Computed values

Na₂La₂Cu(BO₃)₃ in Amm2, orthorhombic by r2SCAN → shear modulus 36 GPa, Young's modulus E 96 GPa
LiMgMnIn13GaAs16 in P1, (1-10) surface by r2SCAN+rVV10 → surface formation energy 0.71 J/m²
LiAuSc₆I₁₂ (213̄1) surface in R3̄, rhombohedral by r2SCAN+rVV10 → surface formation energy 0.29 J/m²
pyrochlore Lu₂Mn₂O₇ by r2SCAN → maximum magnetic moment on an individual atom 2.57 Bohr magnetons, J_s 0.59 T, energy by which FM order is favored over the best competing order 1 meV per magnetic atom [lab value: saturation moment per atom 0.4727 μB (powder, 5 K, magnetization versus field)]
TcPt₄ in P6₃/mmc, hexagonal, spin-paired calculation by r2SCAN → formation enthalpy -0.09 eV atom⁻¹
Th2HfC2Se2 in I4/mmm by r2SCAN → atomic volume 20.2 A^3/atom
LaCuGeN (111) surface in P4/nmm, tetragonal by r2SCAN → r²SCAN adsorption energy E_ads of molecularly adsorbed NH₃ -0.82 eV
CoNi₂ (0001) surface in R3̄m, rhombohedral by r2SCAN → surface formation energy 1.92 J/m²
K₁₅MgSc₂In₁₃SnO₃₂ in Cm, monoclinic by r2SCAN → ρ 5.07 g cm⁻³, crystal binding energy relative to isolated atoms 4.27 eV atom⁻¹
Cs4Mg3As2S2 in Cccm, (100) surface by HSE06, as a correction to r2SCAN+rVV10 → IP_HSE06 2.24 eV, hybrid-functional (HSE06) electron affinity at the most stable facet -0.46 eV
Li₇CaCo₁₀Al₁₂ in Amm2, orthorhombic by r2SCAN (remark: the magnetic order is undecided) → total magnetic moment per atom 0.00 μB/atom
Sc3ZrN4 in Pm-3m by r2SCAN → formation enthalpy -2.17 eV atom⁻¹
LiBiSe₂ in P3̄m1, trigonal by r2SCAN+rVV10 → total magnetic moment per atom 0.00 μB/atom
Al₇Ge₂P₇ in R3m, rhombohedral by r2SCAN+rVV10 → shear modulus 51 GPa, Young's modulus E 127 GPa
Cs5AsS4F2 in Amm2 by DD-r2SCANH with spin-orbit coupling → computed VBM–CBM gap 4.82 eV
BaPtAs in P6̄m2, hexagonal by r2SCAN → bulk modulus K 75 GPa